DFT results

At the MS2 level, ordered RbSe0.75S0.25 [P3m1] shows a calculated lowest direct bandgap of 1.693 eV.

According to GGA-PBEsol, CsPbO6I [P312] (5 GPa) has an atomic volume of 17 Å3/atom.

At the r²SCAN+rVV10 level, Sc3Zn2Ga [P-3m1] shows a density of states N(E) averaged over approximately EF ± 0.2 eV of 0.673 states/eV per atom.

According to DSH, CsK2I3 [P-3m1] has a calculated lowest direct bandgap of 6.565 eV.

At the GGA-PBEsol level, In6Bi3Te2Se [C2/m] shows a heat of formation of -0.1 eV/atom.

At the CAM-B3LYP level, Sc2Se2Te [Immm] (2 GPa) shows a calculated energy gap of 3.8 eV.

At the GGA-PBEsol level, Ir2Rh2Cu [Cm] (10 GPa) shows a frequency of the lowest Γ-point optical mode (negative values denote imaginary frequencies) of 154.2 cm^-1.

According to GGA-PBEsol, Ni2CuAl [I-4m2] has a heat of formation of -0.3 eV/atom. Experiment gives Ni2CuAl (alloy, Pm-3m) a formation enthalpy of -155.6 kJ/mol, or -0.4032 eV/atom (high-temperature direct reaction calorimetry).

At the DD-RSH-CAM level, tetragonal rutile SnO2 shows a calculated energy gap of 4.3 eV. Measurements on it find a band gap of 3.5 eV (n-type electrode).

According to r²SCAN, SrCa5S2Se4 [C2/m] has a directional harmonic mean hole mass ⟨1/mh*⟩⁻¹ of 0.494 mₑ, a highest Γ-point phonon frequency of the simulation cell of 250.2 cm^-1 and an energy of mixing ΔE_mix (reference states: Sr3SSe2 and Ca3SSe2, both in space group Immm) of 8.917 meV atom⁻¹.

According to HSE, KZn2InSe4 [I222] has a heat of formation of -0.8 eV/atom.

At the HSE level, ScCuCoGa [F-43m] (remark: doubtful: a missing or small moment may come from starting with too little spin, or none) shows a heat of formation of -0.2 eV/atom.

According to optPBE-vdW, InB3P2Sb2 [Cmm2] has a calculated energy gap of 0.0 eV.

According to rev-vdW-DF2, HfZrCS [P63mc] (remark: doubtful: it includes the strain energy of another functional's geometry) has a heat of formation of -1.6 eV/atom.

According to HSE, Mg2ZrIn [P4/mmm] has a bulk modulus B0 of 55 GPa.

At the DD-r²SCANH level, Rb2SrOsO6 [Fm-3m] shows a calculated lowest direct bandgap of 3.032 eV.